{"compound": "monoclinic BeZnSTe", "space_group": "Cm", "method": "PBEsol", "hole mass (harmonic mean over directions) [m_e]": 0.311, "shear modulus (Hill average) [GPa]": 37.17, "Young's modulus (Hill average) [GPa]": 94.33, "Poisson's ratio (Hill average)": 0.269, "longitudinal speed of sound in a polycrystal [km/s]": 4.959}
{"compound": "tetragonal Pd₄Se", "space_group": "P4̄2₁c", "system": "(001) surface, 11.3 Å film", "method": "PBEsol", "density of states within about 0.2 eV of the Fermi level [states/eV per atom]": 0.634}
{"compound": "triclinic CaFeP₂O₇", "space_group": "P1̄", "system": "Ca_Fe⁰, 44-atom cell", "method": "r2SCAN", "net spin moment of the cell [μB]": 12, "largest spin moment on one atom [μB]": 3.455}
{"compound": "PbSb2O6", "space_group": "P-31m", "system": "(11-20) surface, 10.8 Å film", "method": "HSE06", "computed smallest direct gap [eV]": 3.535}
{"compound": "TaMnSi4", "space_group": "C2/m", "method": "PBE", "density of states within about 0.2 eV of the Fermi level [states/eV per atom]": 0.331, "spin polarisation near the Fermi level [%]": 4.29, "largest spin moment on one atom [μB]": 0.837}
{"compound": "InGa2P3", "space_group": "Cmc21", "system": "(110) surface, 7.8 Å film", "method": "PBE", "electron affinity [eV]": 3.67}
{"compound": "monoclinic ordered In₀.₅Ga₀.₅Se₀.₅Te₀.₅", "space_group": "C2", "system": "(100) surface, 4.2 Å film", "method": "LDA", "computed band gap [eV]": 1.19}
{"compound": "ZrTi3N4", "space_group": "Cmmm", "system": "neutral N vacancy (next to 4 Ti and 2 Zr), 32-atom cell", "method": "PBE", "mean outward shift of the defect site's first shell of neighbours [Å]": 0.067, "largest shift of a host atom [Å]": 0.099}
{"compound": "antifluorite Li₂O", "system": "Oᵢ⁰, 48-atom cell", "method": "PBEsol", "largest shift of a host atom [Å]": 0.721}
{"compound": "geikielite (MgTiO3)", "space_group": "R-3", "method": "PET-OMat-S (machine-learned potential)", "volume [Å³/atom]": 10.5, "measured": "volume = 10.26 Å³/atom (diffraction)"}
{"compound": "hexagonal Ba₃Ac", "space_group": "P6₃/mmc", "system": "Sr_Ba, 1 in 18", "method": "PBEsol", "substitution energy [eV]": 0.01}
{"compound": "cubic Cu", "space_group": "Fm3̄m", "system": "(001) surface, 7.1 Å film", "method": "revPBE", "remark": "doubtful: it includes the strain energy of another functional's geometry", "surface energy [J/m2]": 1.24, "measured": "Cu (Fm-3m): mean surface energy = 1.67 J/m² (near melting point)"}